Simulation summary

## trigonal O2SY2
RPBE results
cell volume per atom: 16.9 Å^3/atom

## cubic AlAs, -0.75% isotropic strain within the (001) plane
DFT (LDA) results
cell volume per atom: 22.1 Å^3/atom
measured: unstrained AlAs (F-43m): volume = 22.67 Å³/atom (diffraction)

## TaWN2 (space group P-6m2)
DFT (r2SCAN) results
cell volume per atom: 10.5 Å^3/atom

## B2NAs (space group P-4m2), -1% biaxial strain in the (100) plane
DFT (r2SCAN) results
cell volume per atom: 9.4 Å^3/atom

## tetragonal AlN2Sc (space group P-4m2), +1.5% isotropic strain within the (100) plane
DFT (PBEsol) results
cell volume per atom: 12.6 Å^3/atom

## rhombohedral Al3Ba2H3Si3Sr (space group R3)
DFT (PBEsol) results
cell volume per atom: 19.7 Å^3/atom

## tetragonal AlGaP2 (space group P-4m2)
PET-OMAD-S (machine-learned potential) results
cell volume per atom: 20.3 Å^3/atom

## alpha-Ga2O3 (space group R-3c)
DFT (PBEsol) results
cell volume per atom: 9.7 Å^3/atom
measured: Ga2O3 (C2/m): volume = 10.44 Å³/atom (273 K, diffraction)

## bcc K, ε_[110] = +2%, uniaxial
MACE-MPA-0 (machine-learned potential) results
cell volume per atom: 75.2 Å^3/atom
measured: unstrained K (Im-3m): volume = 75.62 Å³/atom (diffraction)

## breithauptite (NiSb) (space group P63/mmc)
DFT (PBE) results
cell volume per atom: 17.7 Å^3/atom
measured: volume = 17.22 Å³/atom (diffraction)

## tetragonal Ge3Si (space group P-4m2), -3% isotropic strain within the (001) plane
DFT (PBEsol) results
cell volume per atom: 21.2 Å^3/atom

## diamond (C), +0.8% isotropic strain within the (001) plane
PET-OMat-S (machine-learned potential) results
cell volume per atom: 5.8 Å^3/atom
measured: unstrained C (Fd-3m): volume = 5.67 Å³/atom (323 K, diffraction)

## rhombohedral InN4ScY2 (space group R-3m)
DFT (PBEsol) results
cell volume per atom: 13.1 Å^3/atom

## hexagonal B2Hf
DFT (PBEsol) results
cell volume per atom: 9.7 Å^3/atom
measured: volume = 9.90 Å³/atom (diffraction)

## SrLiP (space group P63/mmc)
DFT (PBEsol) results
cell volume per atom: 21.6 Å^3/atom

## cubic Br3Sc (space group Pm-3m)
DFT (PBE) results
cell volume per atom: 37.3 Å^3/atom

## tetragonal CdS2Zn (space group P-4m2)
PET-OMat-S (machine-learned potential) results
cell volume per atom: 23.0 Å^3/atom

## hexagonal SZn, -3% isotropic strain within the (0001) plane
DFT (PBEsol) results
cell volume per atom: 18.4 Å^3/atom
measured: unstrained SZn (P63mc): volume = 19.81 Å³/atom (diffraction)

## hexagonal C2WZr (space group P-6m2)
DFT (PBEsol) results
cell volume per atom: 11.2 Å^3/atom

## MgHgS2 (space group P-4m2), +2% biaxial strain in the (001) plane
DFT (PBEsol) results
cell volume per atom: 24.1 Å^3/atom

## hcp Zn (space group P63/mmc)
PET-MAD-S 1.6 (machine-learned potential) results
remark: doubtful: it relaxed to a cell whose proportions differ from the given one's by over 8%
cell volume per atom: 15.2 Å^3/atom
measured: volume = 15.21 Å³/atom (diffraction)

## hexagonal NTa (space group P-62m)
DFT (PBEsol) results
cell volume per atom: 11.2 Å^3/atom
measured: volume = 11.34 Å³/atom (diffraction)

## hexagonal N3Nb2Ta (space group P-6m2)
DFT (PBE) results
cell volume per atom: 10.9 Å^3/atom

## B32 GaLi
SevenNet-0 (machine-learned potential) results
cell volume per atom: 15.4 Å^3/atom
measured: volume = 14.67 Å³/atom (diffraction)